Computed values

1. Ga4Se3S [P3m1], (0001)-plane biaxial strain: -2.4%: GLLB-SC calculated smallest direct gap 2.473 eV
2. GaAl2BP4 [Pm], +1% biaxial strain in the (001) plane: PBE energy relative to the unstrained cell 1.673 meV/atom, mean in-plane stress, positive in tension 1.493 GPa
3. Ba3Zr2S7 [I4/mmm], (001)-plane biaxial strain: -0.8%: HSEsol calculated band gap 1.19 eV; vs lab value: unstrained Ba3Zr2S7 (P42/mnm): band gap 1.28 eV (single crystal, 295 K, photoluminescence peak)
4. ScGaN2 [R-3m]: PBEsol lowest optical phonon at the zone centre (negative if imaginary) 134.1 cm⁻¹, mean electronic relative permittivity 8.990
5. BaSc2TiO6 [R32]: rSCAN (remark: doubtful) hole mass (harmonic mean over directions) 1.651 m_e
6. GeZnO2 [P2_1/m]: rVV10 mean distance from the Ge site to its 4 nearest neighbours 2.061 Å
7. YScInN3 [I4mm], (100)-plane biaxial strain: -3%: PBEsol calculated band gap 0.33 eV
8. W2S3Se [Cm]: GFN1-xTB (tight binding) calculated band gap 1.57 eV
9. L12 PtNi3 [Pm-3m], under 6 GPa: PET-OMat-S (machine-learned potential) lowest optical phonon at the zone centre (negative if imaginary) 159.1 cm⁻¹
10. SnFe3Ge2 [P-6m2], ferromagnetic configuration: PBEsol magnetic moment 0.71 μB per atom
11. Ba2CuS3 [P-6]: PET-OMat-S (machine-learned potential) (remark: doubtful: it relaxed to a cell whose proportions differ from the given one's by over 8%) volume 35.6 Å³ per atom
12. PbAs2O6 [P-31m], under 2.5 GPa: WC calculated band gap 2.27 eV
13. MnFePd3Ni3 [P-4m2], -0.5% [110] uniaxial strain: LDA density of states within about 0.2 eV of the Fermi level 0.788 states/eV per atom, spin polarisation near the Fermi level -43.51 %, largest spin moment on one atom 3.421 μB
14. NiSBr [Pmmn]: vdW-DF formation energy -0.54 eV per atom
15. Mo3Fe2C [P4_132]: PBE largest spin moment on one atom 2.140 μB
16. rock-salt VC [Fm-3m]: optB88-vdW bulk modulus 304 GPa